Calculated properties

| compound | symmetry | case | theory | remark | computed min. direct gap [eV] | observed |
|---|---|---|---|---|---|---|
| h-BN | - | biaxially strained by +3% in the (0001) plane | HSE06@PBE | - | 4.561 | BN (hexagonal (layered), P63/mmc): smallest direct gap = 6.42 eV (film, 300 K, photocurrent excitation spectroscopy) |
| wurtzite AlP | P63mc | +2% uniaxial strain along [1-100] | GW (G0W0@PBE) | - | 3.108 | unstrained AlP (phase not stated): smallest direct gap = 3.62 eV (77 K) |
| tetragonal SnZnCu2Se4 | I-4 | with the lattice vectors of Cu2ZnSnS4 | DFT (PBE) | doubtful: the gap is so narrow that the bands may be crossed or inverted | 0.067 | unstrained SnZnCu2Se4 (tetragonal (kesterite or stannite), I-4): band gap = 0.95 eV (300 K, spectroscopic ellipsometry) |
| monoclinic Bi2Sb2SeTe5 | Pm | - | HSE06@PBE | - | 0.842 | - |
| Na2SrSnO4 | P-6m2 | +1.6% uniaxial strain along [0001], other dimensions held | GW (G0W0@PBE) | - | 2.690 | - |
| orthorhombic ordered Ga0.75Al0.25N | Amm2 | - | HSE06@PBE | - | 3.529 | Ga0.75Al0.25N (alloy, P63mc): band gap = 3.95 eV (film, 106 nm, 300 K, spectroscopic ellipsometry) |
| matlockite-type PbFBr | - | with the lattice vectors of PbFCl | HSE06@PBE | - | 3.382 | - |
| trigonal ordered Ga0.5In0.5P | P3m1 | - | r2SCAN meta-GGA | - | 1.120 | Ga0.5In0.5P (alloy, F-43m): band gap = 1.9 eV (298 K, direct, random alloy (disordered Ga/In)) |
| monoclinic Ge2Bi2SeTe4 | Cm | under biaxial strain of +3% in the (001) plane, other dimensions fixed | rev-vdW-DF2 | - | 0.294 | - |
| Be2Zn3S4Se | R3m | +0.8% uniaxial strain along [11-20] | DFT (PBEsol) | - | 2.674 | - |
| antifluorite Rb2S | Fm-3m | - | rSCAN | - | 2.793 | - |
| ideal β-cristobalite GeO2 | Fd-3m | at 1.5 GPa | DFT (PBE) | - | 2.771 | GeO2 (rutile, P42/mnm) at ambient pressure: band gap = 4.68 eV |
| trigonal Ca3Zn6As3BiP2 | P31m | ε = +1.6% along [11-20], all other strain components zero | DFT (PBE) | - | 0.183 | - |
| tetragonal ordered In0.5Al0.5Sb | P-4m2 | -0.5% [100] uniaxial strain | DFT (PBE) | - | 0.318 | - |
| hexagonal LaYCl6 | P-6 | - | DFT (PBE) | - | 3.960 | - |
| ilmenite-type SnZnO3 | R-3 | - | GLLB-SC | - | 3.410 | band gap = 3.7 eV (powder, optical absorption) |